{"compound": "Rh2As", "space_group": "Pnma", "system": "interstitial H", "method": "r2SCAN", "binding energy Eb of one inserted H atom [eV]": -0.52, "relaxation volume of one H interstitial [Å³]": 6.0, "change in total magnetic moment of the cell on adding one H atom [μB]": 0.00}
{"compound": "Hf3InC2 MAX phase", "method": "r2SCAN", "specific surface energy of the easiest face in its most favourable termination [J/m^2]": 1.26, "work function ϕ of the energetically favoured termination of the easiest-to-form crystal face [eV]": 4.22}
{"compound": "Mg6Cu16Si7", "space_group": "#225", "method": "r2SCAN", "remark": "−0.60 eV on another face", "meta-GGA (r2SCAN) adsorption energy for *H [eV]": -0.36}
{"compound": "Ag2HfBr6(11-23) surface", "space_group": "#148", "method": "r2SCAN+D4", "γ_surf [J/m^2]": 0.23}
{"compound": "ordered Bi2Te1.5Se1.5", "space_group": "#160", "method": "r2SCAN+rVV10", "shear modulus G [GPa]": 19, "Young's modulus [GPa]": 48}
{"compound": "AgInSnSe4", "space_group": "#82", "method": "the study of doping limits (r2SCAN+rVV10, against HSE06's band edges)", "n-type pinning energy below the CBM [eV]": 0.23, "p-type Fermi-level pinning energy above the valence-band maximum [eV]": 0.45}
{"compound": "Mo2GaC MAX phase", "space_group": "P63/mmc", "system": "interstitial C", "method": "r2SCAN", "binding energy Eb of one inserted C atom [eV]": -1.26, "relaxation volume of one C interstitial [Å³]": 6.0, "change in total magnetic moment of the cell on adding one C atom [μB]": 0.00}
{"compound": "K4MgCl6", "space_group": "#167", "method": "HSE06", "calculated minimum direct band gap [eV]": 6.42}
{"compound": "MgIrO4", "space_group": "#14", "method": "r2SCAN", "equilibrium crystal shape (ECS) elongation": 1.5, "flatness of the Wulff polyhedron": 1.02, "percentage of total facet area from the dominant form in the equilibrium morphology [%]": 55, "weighted surface energy of the Wulff shape [J/m^2]": 1.223, "formation energy ΔEf for a 5 nm crystallite [eV/atom]": -1.344, "sphericity (Wulff construction)": 0.88}
{"compound": "CuCd2AlS4", "space_group": "Cm", "system": "(11-1) surface", "method": "r2SCAN", "γ_surf [J/m^2]": 0.41}
{"compound": "Ca2W2N5", "space_group": "#12", "method": "r2SCAN", "shear modulus G [GPa]": 53, "Young's modulus [GPa]": 141}
{"compound": "tetragonal germanium(IV) sulfide", "space_group": "#122", "method": "r2SCAN+rVV10", "hydrogenic acceptor level depth EA − EV [meV]": 165.8, "effective Bohr radius of a hydrogenic acceptor [Å]": 5.3, "ionisation energy of a hydrogen-like donor [meV]": 259.4, "orbit radius of a donor electron in the hydrogenic model [Å]": 3.5, "static dielectric constant for point-charge screening": 8.3}
{"compound": "B20 RhGe", "space_group": "P213", "method": "r2SCAN", "E_form [eV/atom]": -0.49, "measured": "RhGe (Pnma): formation enthalpy = -113.8 kJ/mol, or -0.5897 eV/atom (direct synthesis calorimetry)"}
{"compound": "CsCuSe", "space_group": "#51", "method": "an optimally tuned hybrid with spin-orbit coupling", "calculated band gap [eV]": 3.37}
{"compound": "In2AlSb3", "space_group": "#119", "system": "interstitial Fe atom (Fe_i)", "method": "the study of a defect (r2SCAN+rVV10, against HSE06's band edges)", "defect formation enthalpy at mid-gap EF under the growth conditions most favourable to the defect [eV]": 2.33, "interstitial E_f at EF = Eg/2 (elemental chemical potential) [eV]": 2.24}
{"compound": "NaC2N3", "space_group": "P21/c", "method": "r2SCAN", "cell volume per atom [Å^3/atom]": 12.4, "measured": "volume = 12.49 Å³/atom (295 K, diffraction)"}
{"compound": "Nb2Cr2C3", "space_group": "#166", "system": "spin polarization neglected", "method": "r2SCAN+rVV10", "cell volume per atom [Å^3/atom]": 10.7}
{"compound": "Na2ZrGe2O7", "space_group": "#2", "method": "HSE06", "calculated band gap [eV]": 5.68}
{"compound": "Cr5Ga", "space_group": "#164", "method": "r2SCAN", "E_form [eV/atom]": -0.04}
{"compound": "ZnInSiAs3", "space_group": "Cm", "method": "HSE06", "calculated band gap [eV]": 0.73}
{"compound": "PdZnIn", "space_group": "#62", "method": "r2SCAN", "B0 [GPa]": 104}
{"compound": "InV3O9(101) surface", "space_group": "#15", "method": "r2SCAN", "remark": "on (101), next to O", "dissociative chemisorption energy of H2 with fragments on neighbouring sites at the r²SCAN level [eV]": -0.75}
{"compound": "GdBCO (gadolinium barium copper oxide)", "method": "r2SCAN+U", "E_form [eV/atom]": -2.07}
{"compound": "Sr15Ni16VO48", "space_group": "P1", "method": "r2SCAN+U", "B0 [GPa]": 86}
{"compound": "Eu3HgO", "space_group": "#221", "method": "r2SCAN", "total magnetic moment per atom [μB/atom]": 4.48}
{"compound": "CdNbOF5·4H2O", "space_group": "#4", "method": "r2SCAN+U+rVV10", "ρ [g/cm³]": 3.15, "formation energy ΔEcp relative to the most competing phases [meV per atom]": -2}
{"compound": "ordered Sb2Se2.25S0.75", "space_group": "#2", "system": "interstitial Cu atom (Cu_i)", "method": "r2SCAN+rVV10, against HSE06's band edges", "defect donor level below the conduction band edge [eV]": 0.35, "acceptor energy level EA measured from the top of the valence band [eV]": 1.14, "deepest defect level measured from the nearest band edge [eV]": 0.35}
{"compound": "CuMgV2O7", "space_group": "P2/c", "method": "r2SCAN", "total magnetic moment per atom [μB/atom]": 0.00}
{"compound": "TlVCl3(10-10) surface", "space_group": "#194", "method": "r2SCAN+rVV10", "γ_surf [J/m^2]": 0.20}
{"compound": "Y3AsTe3", "space_group": "#11", "method": "r2SCAN+rVV10", "total magnetic moment per atom [μB/atom]": 0.00}
{"compound": "PdAsS", "space_group": "#198", "system": "neutral As vacancy (V_As)", "method": "r2SCAN with the RPA's correction", "RPA-corrected E_f(V_As) [eV]": 1.79}
{"compound": "Hf2Ge(112) surface", "space_group": "#140", "method": "RPBE", "RPBE molecular adsorption energy of H2O [eV]": -0.68}